Computed values

According to PET-OMAD-S (machine-learned potential), AuSn2In (space group I4/mmm) (remark: doubtful: it relaxed to a cell whose proportions differ from the given one's by over 8%; without LO-TO splitting) has a highest zone-center phonon of 130 cm⁻¹. At the r2SCAN level, germanium dioxide (space group Pna21) (+1% [100] uniaxial strain, lateral dimensions fixed) shows a theoretical band gap of 4.39 eV. Measurements on unstrained GeO2 (rutile, P42/mnm) find a band gap of 4.68 eV. According to r2SCAN, Rb2Li2SiO4 (space group C2/m) has a volume of 11.7 Å³ per atom. According to PBEsol, MoRuSi (space group I4mm) has a resistivity times mean free path, ρλ (mean over directions) of 10.09 10⁻¹⁶ Ω m², a resistivity times mean free path, ρλ (in the basal plane) of 8.535 10⁻¹⁶ Ω m², a resistivity times mean free path, ρλ (along c) of 15.86 10⁻¹⁶ Ω m², a Poisson's ratio (Hill average) of 0.301, a longitudinal speed of sound in a polycrystal of 6.914 km/s and a transverse speed of sound in a polycrystal of 3.688 km/s. According to PET-OMAD-S (machine-learned potential), Zr4CN3 (space group Pmmm) has a volume of 12.0 Å³ per atom. According to r2SCAN, magnesium hafnate (space group R-3) (remark: doubtful) has a lattice thermal conductivity along the c axis at 300 K of 9.062 W/(m K). According to PET-OMAD-S (machine-learned potential), Pb6CdSe7 (space group I4/mmm) has a shear modulus (Hill average) of 21.05 GPa, a Young's modulus (Hill average) of 55.05 GPa, an elastic constant C11 of 76.13 GPa, an elastic constant C12 of 52.73 GPa, an elastic constant C13 of 12.78 GPa and an elastic constant C33 of 120.8 GPa. According to r2SCAN, CaAgSn3 (space group I4mm) (remark: without LO-TO splitting) has a highest zone-center phonon of 183 cm⁻¹. At the PBEsol level, In2Ga2Sb3As (space group P3m1) (remark: without LO-TO splitting) shows a highest zone-center phonon of 213 cm⁻¹. According to PET-OMAD-S (machine-learned potential), NaKS (space group F-43m) has a volume of 28.3 Å³ per atom. At the AM05+SOC level, ordered HfGa0.5Al0.5 (space group Fm-3m) shows a density of states within about 0.2 eV of the Fermi level of 1.102 states/eV per atom. According to r2SCAN, L21 FeCo2Ge (uniaxial strain ∥ [110]: +2.4%) has a magnetic moment of 1.50 μB per atom. Experiment gives unstrained FeCo2Ge (Fm-3m) a saturation moment per atom of 1.498 μB (polycrystal, saturation magnetization). According to PBEsol, CoNiAgIr (space group Pmm2) (on the lattice of CoNiAgCu) has a theoretical band gap of 0.00 eV. At the PBEsol level, Ru2Si (space group Fm-3m) shows a theoretical band gap of 0.00 eV. According to r2SCAN+D3(BJ)-ATM, K2ThSnSe2S2 (space group P2/m) (remark: doubtful) has a hole mass (harmonic mean over directions) of 0.528 m_e. According to r2SCAN, Au3AlRh2S6 (space group C2/m) has a volume of 19.0 Å³ per atom.